| Formula | Symmetry | System | Theory | Remark | Magnetic moment [Bohr magnetons per atom] | observed |
|---|---|---|---|---|---|---|
| full-Heusler Fe2MnSi | - | - | LDA | not the ground state | 0.75 | saturation moment per atom = 0.525 μB (magnetization) |
| MoSnS4 | Cmmm | on the lattice of VSnS4 | PBE | - | 0.15 | - |
| Cr2HF | P-4m2, #115 | - | PBEsol | not the ground state | 1.37 | - |
| PrB6 | Pm-3m, #221 | - | PBEsol | - | 0.33 | - |
| MnO2 | Pnnm, #58 | - | r²SCAN | - | 0.00 | - |
| Al8Fe4Gd | I4/mmm, #139 | -2.4% biaxial strain parallel to (001), zero out-of-plane strain | PBEsol | - | 0.89 | - |
| PtRhCo2 | R-3m | - | RPBE | - | 1.14 | - |
| Al2Ag2Co | R-3m, #166 | magnetic ordering: ferromagnetic | LAK | - | 0.23 | - |
| Co3W3Ge2Si | P-62m, #189 | - | r²SCAN | - | 0.47 | - |
| PtVSe4 | C2/m, #12 | -2.4% biaxial strain parallel to (100), zero out-of-plane strain | RPBE | - | 0.20 | - |
| TlMnNi2 | Fm-3m, #225 | - | PBE | - | 1.07 | - |
| VW3S8 | P-6m2, #187 | - | r²SCAN | - | 0.08 | - |